crystal; symmetry; system; functional; remark; computed band gap [eV]; measured
ReGaSi; P4/nmm; (110) surface, 6.7 Å film; HSE06; -; 0.00; -
tetragonal Y4AsTe3 (100); I4/mmm, no. 139; 15.0 Å film; PBEsol; -; 0.00; -
monoclinic ordered Sn0.5Ge0.5S0.5Se0.5; P2_1/m, no. 11; -; rev-vdW-DF2; -; 0.62; -
tetragonal Sc4AsS3 (100); I4/mmm, no. 139; 13.1 Å film; HSE06; -; 0.00; -
tetragonal MgCs2I4 (100); I4/mmm, no. 139; 11.6 Å film; TASK; -; 4.64; -
trigonal Cd2ZnBe3Se3Te3; P31m, no. 157; -; sX-LDA; -; 2.09; -
orthorhombic Ga2InSb3; Cmc2_1, no. 36; -; r2SCAN+rVV10; -; 0.23; -
tetragonal Al5Ni2CoRu2 (110); P4mm, no. 99; 8.3 Å film; HSEsol; -; 0.00; -
cubic AlZnY2 (110); Fm-3m, no. 225; 10.0 Å film; HSE06; -; 0.00; -
alpha-V2Cu2O7; -; -; HSE06; not the ground state; 3.11; band gap 2.13 eV (powder, diffuse reflectance)
trigonal CuNi2Co2 (10-10); P-3m1, no. 164; 6.4 Å film; HSE06; -; 0.00; -
trigonal Pd2LaCaAs2 (11-20); P-3m1, no. 164; 4.3 Å film; r²SCAN; -; 0.00; -
rhombohedral Gd2CCl (11-20); R-3m, no. 166; 3.6 Å film; HSE06; -; 0.00; -
tetragonal ordered W0.5Mo0.5GeSi; P4/mmm, no. 123; -; HSE06; -; 0.00; -
MgLaSn; P4/nmm; (100) surface, 9.2 Å film; HISS; -; 0.00; -
CaNi3CuAg; Amm2; -; BEEF-vdW; -; 0.00; -